Transverse speed of sound, by material and method

fcc Ca
- expt.: 2210 m/s, or 2.21 km/s (α (Cu type, fcc))
- calculated, PET-OMat-S (machine-learned potential): 2.303 km/s
- calculated, LDA: 2.095 km/s
- calculated, GGA-PBEsol: 2.219 km/s

Mg3Sb2 (P-3m1)
- expt.: 1.984 km/s (polycrystal, resonant ultrasound spectroscopy)
- expt.: 1.98 km/s
- calculated, GGA-PBEsol: 2.175 km/s
- calculated, GGA-PBE: 2.054 km/s
- calculated, r²SCAN: 2.183 km/s

rutile SnO2 (P42/mnm)
- expt.: 3.75 km/s (rutile, polycrystal)
- expt.: 3.4 km/s (cassiterite, mean value for mineral)
- calculated, GGA-PBE: 3.565 km/s
- calculated, LDA: 3.63 km/s
- calculated, GGA-PBEsol: 3.585 km/s

jadeite (NaAlSi2O6) (C2/c)
- expt.: 5.03 km/s (pyroxene (jadeite))
- expt.: 5.05 km/s (Voigt-Reuss-Hill average of measured elastic constants)
- calculated, r²SCAN: 5.15 km/s

alpha-MnTe (P63/mmc)
- expt.: 1.73 km/s (hexagonal, 321 K, in 40 kOe magnetic field)
- calculated, r2SCAN+rVV10: 2.06 km/s
- calculated, r²SCAN: 2.01 km/s

orthorhombic PbCl2
- expt.: 1.323 km/s (orthorhombic, 298 K, isotropic Hill average from single-crystal constants, Brillouin scattering elastic constants)
- calculated, PET-OMAD-S (machine-learned potential): 1.251 km/s
- calculated, r²SCAN: 1.386 km/s
- calculated, GGA-PBEsol: 1.305 km/s

Pb5Ge3O11 (P3)
- expt.: 1.806 km/s (trigonal, single crystal, 298 K, Hill average of single-crystal constants, adiabatic, resonance)
- expt.: 1.795 km/s (trigonal, single crystal, 298 K, Hill average of single-crystal constants, adiabatic, ultrasonic pulse)
- calculated, r²SCAN: 1.78 km/s

GaSb-I
- expt.: 2.52 km/s
- calculated, GGA-PBE: 2.324 km/s
- calculated, GGA-PBEsol: 2.351 km/s
- calculated, LDA: 2.414 km/s